| formula | symmetry | case | functional | conduction-electron plasma energy [eV] | experimental value |
|---|---|---|---|---|---|
| C2NbTa | C2/m | - | r2SCAN, from the optical spectrum | 7.48 | - |
| Te2Zr3 | I4/mmm | - | r2SCAN, from the optical spectrum | 3.00 | - |
| YSi2 | P6/mmm | - | r2SCAN, from the optical spectrum | 7.05 | - |
| Mg3PtAl3Ge2 | P-62m | wavelength: 532, thickness: 10 | PBEsol, from the optical spectrum | 4.33 | - |
| Al6Cu6Th | Immm | - | r2SCAN, from the optical spectrum | 5.30 | - |
| Sc4Zn3Ga | R-3m | - | r2SCAN, from the optical spectrum | 3.61 | - |
| Co2Fe13 | C2/m | - | r2SCAN, from the optical spectrum | 6.00 | - |
| In3SbTe2 | Immm | - | r2SCAN+rVV10, from the optical spectrum | 5.85 | - |
| Fe7Ni | Im-3m | - | r2SCAN, from the optical spectrum | 5.92 | - |
| orthorhombic PtSi | Pnma | - | r2SCAN, from the optical spectrum | 4.87 | PtSi (Pnma): plasma energy 3.69 eV (film, IR ellipsometry) |
| Al2Pt5Y | I4/mmm | - | r2SCAN, from the optical spectrum | 4.14 | - |
| Au6Bi2Ca | P3m1 | - | r2SCAN+rVV10, from the optical spectrum | 2.23 | - |
| Ba10Ge7O3 | P-6m2 | - | r2SCAN+rVV10, from the optical spectrum | 0.87 | - |
| Ba2O32Ta15 | R-3 | - | r2SCAN, from the optical spectrum | 0.62 | - |
| Hf2AuAl3 | R-3m | - | r2SCAN, from the optical spectrum | 3.53 | - |
| B2 CaCd | Pm-3m | - | r2SCAN, from the optical spectrum | 6.48 | - |